Computed values

## ordered Zr0.5Ti0.5O2 [P2/c, No. 13], (001) face, thickness t = 7.7 Å
DFT-PBE results
calculated smallest direct gap: 2.446 eV
experiment: bulk Zr0.5Ti0.5O2 (alloy, Pbcn): band gap = 3.65 eV (diffuse reflectance at room temperature)

## TiSiC2 [P63mc], Sb substituting for Ti, 12.5% Sb
DFT-PBEsol results
calculated widest band gap in the vicinity of the Fermi level: 1.079 eV
calculated energy separation between the highest filled and lowest empty states: 0.000 eV

## TaWSe4 [P-6m2, No. 187], As_Se defect (next to 3 W), substituted fraction x = 1/16
vdW-DF2 results
remark: doubtful: it includes the strain energy of another functional's geometry
substitutional energy: 1.53 eV

## K4HgP2 [R-3m]
DFT-PBEsol results
atomic volume: 34.9 Å³ per atom
experiment: volume = 35.78 Å³/atom (diffraction)